Simulation summary

1. B3 beryllium selenide: HSE06@PBE computed band gap 3.44 eV; vs lab value: band gap = 4.0 eV
2. B1 potassium iodide, lattice fixed to that of RbI: PBE+D3(BJ) (remark: without LO-TO splitting) top optical phonon 75 cm-1; vs lab value: KI (Fm-3m): highest zone-centre phonon = 101 cm⁻¹ (film, far-infrared transmission)
3. tetragonal NbSiAs [P4/nmm], ε_biax = -1% in the (001) plane: DFT-PBE volume 16.1 Å³/atom; vs lab value: unstrained NbSiAs (P4/nmm): volume = 16.04 Å³/atom (diffraction)
4. ZrMoC2 [P-6m2]: SCAN (remark: doubtful: it includes the strain energy of another functional's geometry) energy of formation -0.46 eV/atom
5. AlB2-type scandium diboride, +3% shear deformation between [11-20] and [0001]: DFT-PBEsol electron-phonon coupling constant λ 0.305, electrons' mean free path at 300 K 13.66 nm
6. cubic Zr-Sc-Ru compound Zr₃ScRu₄ [Im-3m]: DFT-PBEsol longitudinal speed of sound in a polycrystal 5.842 km/s, transverse speed of sound in a polycrystal 3.121 km/s, elastic Debye temperature 406.7 K
7. GaAl3N4 [I-42m]: DFT-PBE (remark: doubtful) hole mass (harmonic mean over directions) 0.607 m_e
8. trigonal magnesium lead tin selenide (MgPbSnSe₃) [P3m1]: PET-OMAD-S (machine-learned potential) energy of formation -0.72 eV/atom
9. α-titanium: MEAM (force field) volume 17.6 Å³/atom; vs lab value: volume = 17.66 Å³/atom (diffraction)
10. cubic K-Li compound KLi₃ [Fm-3m]: DFT-PBEsol density of states within about 0.4 eV of the Fermi level 0.584 states/eV per atom, shear modulus (Hill average) 0.97 GPa, Young's modulus (Hill average) 2.80 GPa, highest zone-centre vibration of the computed cell 205.2 cm⁻¹, Poisson's ratio (Hill average) 0.447
11. ScGaN2 [R-3m]: DFT-r2SCAN mean electron mass 0.51 m_e
12. face-centered cubic silver: DFT-r2SCAN bulk modulus 104 GPa; vs lab value: bulk modulus = 104 GPa (single crystal, 300 K, ultrasonic pulse-echo)
13. orthorhombic Mo-Ag compound MoAg₂ [Immm]: DFT-r2SCAN energy of formation 0.66 eV/atom
14. AgNiSn2 [P-3m1]: DFT-PBEsol bulk modulus 97 GPa
15. diamond-cubic germanium: Tersoff (force field) volume 22.6 Å³/atom; vs lab value: volume = 22.63 Å³/atom (diffraction)
16. Nb [Im-3m], -0.75% biaxial strain in the (001) plane: DFT-PBEsol resistivity times mean free path, ρλ (in the basal plane) 3.809 10⁻¹⁶ Ω m², resistivity times mean free path, ρλ (along c) 3.858 10⁻¹⁶ Ω m², energy relative to the unstrained cell 1.278 meV/atom, mean in-plane stress, positive in tension -1.756 GPa
17. tetragonal Li₂CaSiO₄ (lithium calcium silicate) [I-42m]: DFT-PBEsol volume 10.2 Å³/atom; vs lab value: volume = 10.33 Å³/atom (diffraction)
18. trigonal GeSi₃ [P3m1]: GW (G₀W₀@PBE) computed band gap 0.85 eV
19. zinc-blende ZnS [F-43m]: PET-OMAD-S (machine-learned potential) longitudinal speed of sound in a polycrystal 5.341 km/s, transverse speed of sound in a polycrystal 2.811 km/s, elastic Debye temperature 349.3 K; vs lab value: longitudinal speed of sound = 5.36 km/s (sphalerite), transverse speed of sound = 2.78 km/s (from the shear modulus and density), Debye temperature = 315 K (cubic, 300 K)
20. rhombohedral CaCN₂ (calcium cyanamide) [R-3m]: PET-OMAD-S (machine-learned potential) bulk modulus 71 GPa
21. hexagonal tantalum molybdenum nitride (Ta₂MoN₃) [P-62m]: MACE-MPA-0 (machine-learned potential) (remark: without LO-TO splitting) top optical phonon 437 cm-1
22. RuSe2 [Pa-3], at 6 GPa: HSE06@PBE computed band gap 0.94 eV; vs lab value: RuSe2 (Pa-3) at ambient pressure: band gap = 0.9 eV
23. hexagonal BN (boron nitride) [P-6m2], ε_biax = -2% in the (0001) plane: LDA (VWN) computed smallest direct gap 4.435 eV; vs lab value: BN (hexagonal (h-BN), P63/mmc): smallest direct gap = 6.45 eV (film, doped, 300 K, photocurrent excitation spectroscopy)
24. tetragonal La-Pd-Ga compound LaPd₂Ga₂ [I4/mmm]: DFT-PBE (remark: doubtful: it includes the strain energy of another functional's geometry) energy of formation -0.79 eV/atom